Formula & Symmetry & experiment & Functional & Remark & Result \\
\hline
BiF$_{3}$ & P6$_{3}$/m, No. 176 & - & r²SCAN & - & calculated least direct gap 5.83 eV \\
AgCuF$_{5}$ & P$\bar{1}$, No. 2 & - & HSE06 & - & calculated least direct gap 2.35 eV; density 4.62 g/cm³ \\
LaO(OH) & P21/m & - & HSE06 & - & calculated least direct gap 5.63 eV \\
RbClO$_{4}$ & Cmcm, No. 63 & - & rev-vdW-DF2 & - & calculated least direct gap 5.32 eV \\
aragonite-type SrCO$_{3}$ & - & - & r²SCAN & - & calculated least direct gap 5.16 eV \\
cubic LaOF & F$\bar{4}$3m, No. 216 & - & HSE06 & - & calculated least direct gap 4.60 eV \\
KSc(SO4)2 & R3 & KSc(SO4)2 (monoclinic, KFe(SO4)2 type, C2/m): density 2.49 g/cm³ (directly measured density) & PBE0 & - & calculated least direct gap 7.55 eV; density 2.63 g/cm³; energy above competing phases 20 meV/atom \\
Zr$_{2}$IBrCl$_{2}$ & Pm, No. 6 & - & HSE06 & - & calculated least direct gap 1.20 eV \\
Ho$_{3}$InO$_{6}$ & R3, No. 146 & - & HSE06 & 4f levels left out & calculated least direct gap 5.20 eV \\
EuMgF4 & Cmc21 & - & r²SCAN & - & calculated least direct gap 0.66 eV \\
Ca3SiO5 & R-3 & - & HSE06 & - & calculated least direct gap 6.01 eV \\
IrSeI & F$\bar{4}$3m, No. 216 & - & HSE06 & - & calculated least direct gap 2.03 eV \\
Ba4FeO5 & Pmmm & - & r2SCAN+U & - & calculated least direct gap 1.24 eV \\
Rb$_{2}$ICl & Fm$\bar{3}$m, No. 225 & - & HSE06 & - & calculated least direct gap 5.53 eV \\
Rb2LiGaF6 & P-3m1 & - & HSE06 & - & calculated least direct gap 8.74 eV \\
P$_{5}$N$_{4}$Cl$_{11}$ & P1, No. 1 & - & r2SCAN+D4 & - & calculated least direct gap 2.98 eV \\
LiBO$_{2}$ & Pca2$_{1}$, No. 29 & LiBO2 (P21/c): optical gap 7.56 eV (vacuum-UV transmission cutoff), density 2.18 g/cm³ & HSE06 & - & calculated least direct gap 10.24 eV; density 2.90 g/cm³; energy above competing phases -19 meV/atom \\
double perovskite Ba$_{2}$LuSbO$_{6}$ & - & - & r2SCANh & - & calculated least direct gap 5.43 eV; calculated band gap with spin-orbit coupling 5.43 eV; density 7.62 g/cm³; energy above competing phases -122 meV/atom \\
Co$_{2}$TeO$_{6}$ & P2$_{1}$2$_{1}$2, No. 18 & - & r2SCAN+U & - & calculated least direct gap 1.06 eV \\
Al$_{5}$C$_{3}$N & P6$_{3}$/mmc, No. 194 & - & HSE06 & - & calculated least direct gap 3.07 eV \\
vacancy-ordered double perovskite Rb$_{2}$HfCl$_{6}$ & - & - & HSE06 & - & calculated least direct gap 5.41 eV \\
Rb$_{2}$PbO$_{3}$ & Cmc2$_{1}$, No. 36 & - & HSE06 & - & calculated least direct gap 2.82 eV \\
CdGa$_{2}$S$_{4}$ & P$\bar{4}$2m, No. 111 & CdGa2S4 (defect chalcopyrite, I-4): density 4.03 g/cm³; CdGa2S4 (thiogallate, I-4): smallest direct gap 3.25 eV (300 K, forbidden transition, optical) & HSEsol & - & calculated least direct gap 2.86 eV; density 4.08 g/cm³ \\
KLa$_{2}$NiO$_{5}$ & P2$_{1}$/c, No. 14 & - & r2SCANh & - & calculated least direct gap 2.05 eV; density 5.66 g/cm³ \\